HSEsol gives ZnBeSTe (space group R3m) a calculated smallest direct gap of 1.706 eV.

When unstrained SrSe (NaCl structure, Fm-3m) is measured, the smallest direct gap is 4.47 eV (2 K, at X). GW (G₀W₀@PBE) predicts that NaCl-type SrSe ((001) biaxial strain, ε = -3.6%) has a calculated smallest direct gap of 3.882 eV.

HSE06 predicts that ZrSnSe4 (space group I-4) (in the unit cell of SnGeSe4) has a calculated smallest direct gap of 2.122 eV.

PBE predicts that GaYScN3 (space group P3m1) has a calculated smallest direct gap of 1.793 eV.

Experiment gives CdS (P63mc) at ambient pressure a band gap of 2.5 eV. HSE06 gives hexagonal CdS (at 4 GPa) a calculated smallest direct gap of 2.140 eV.

When BP (F-43m) is measured, the smallest direct gap is 4.25 eV (film, photo- and electroreflectance). HSE06 predicts that zinc-blende BP (space group F-43m) has a calculated smallest direct gap of 4.393 eV.

Experimentally, GeO2 (rutile, P42/mnm) has a band gap of 4.68 eV (10 K, optical absorption). PBEsol gives α-cristobalite GeO2 a calculated smallest direct gap of 3.379 eV.

When unstrained ZnO (P63mc) is measured, the band gap is 3.2 eV (bulk). AM05 predicts that wurtzite ZnO (space group P63mc) (-1% biaxial strain in the (0001) plane) has a calculated smallest direct gap of 0.783 eV.

r2SCAN predicts that HgF2 (space group Fm-3m) (at 1.5 GPa) (remark: doubtful) has a calculated smallest direct gap of 1.436 eV.

PBEsol predicts that Zn2CdS2Se (space group I-4m2) has a calculated smallest direct gap of 1.251 eV.

In the lab, VLuO4 (I41/amd) shows an optical gap of 3.76 eV (at an unstated temperature, by optical absorption, on a single crystal). PBEsol gives zircon VLuO4 a calculated smallest direct gap of 2.875 eV.

HSEsol predicts that TiSi3C4 (space group P-4m2) has a calculated smallest direct gap of 2.178 eV.